Computed values

Pb<sub>6</sub>HfO<sub>8</sub> (Fm-3m, No. 225)
functional: r2SCAN+rVV10
effective mass of electrons: 0.08 m_e

GaO (Imm2), +0.5% uniaxial strain along [010]
functional: r²SCAN
E<sub>strain</sub>: 0.115 meV per atom
uniaxial stress σ (positive in tension): 0.460 GPa

Zr<sub>4</sub>CdGa (I422, No. 97)
functional: PBEsol
atomic volume: 20.7 A^3/atom

Cd<sub>4</sub>SSe<sub>2</sub>Te (P-4m2, No. 115)
functional: PET-OMat-S (machine-learned potential)
heat of formation: -0.57 eV atom⁻¹

Hf<sub>2</sub>RuN<sub>3</sub> (I4/mmm, No. 139)
functional: HISS
DOS near E<sub>F</sub> (about ±0.2 eV): 0.139 states/eV per atom

Pb<sub>2</sub>Sn<sub>2</sub>S<sub>3</sub>Se (R-3m, No. 166)
functional: r²SCAN
heat of formation: -0.55 eV atom⁻¹

wurtzite cadmium(II) telluride
functional: r²SCAN
atomic volume: 35.3 A^3/atom
experiment: CdTe (F-43m): volume 34.01 Å³/atom (diffraction)

InAl<sub>5</sub>Sb<sub>6</sub> (P3m1, No. 156)
functional: r²SCAN
softest optical mode frequency at q = 0 (negative if unstable): 29.18 1/cm
isotropic average of the lattice thermal conductivity tensor at room temperature: 21.56 W/m·K
lattice thermal conductivity κ<sub>⊥</sub> (normal to c) at room temperature: 26.41 W/m·K
orientation-averaged phonon thermal conductivity at room temperature for isotopically pure material: 22.10 W/m·K

Cs<sub>2</sub>RbI<sub>3</sub> (P-3m1, No. 164)
functional: LDA
directionally averaged hole effective mass (harmonic mean): 0.914 m_e

Cs<sub>2</sub>LiAlH<sub>6</sub> (P-3m1, No. 164)
functional: PBEsol
effective mass of electrons: 0.43 m_e

Zr<sub>2</sub>TiHfN<sub>4</sub> (P3m1, No. 156)
functional: PBEsol+DMFT
largest lasting magnetic moment of any d shell in the paramagnetic regime: 0.056 μB
largest instantaneous d-electron local moment: 1.394 μB
quasiparticle mass renormalisation: 1.042

Ba<sub>6</sub>HfO<sub>8</sub> (Fm-3m, No. 225), external pressure of 2 GPa
functional: r²SCAN
atomic volume: 20.3 A^3/atom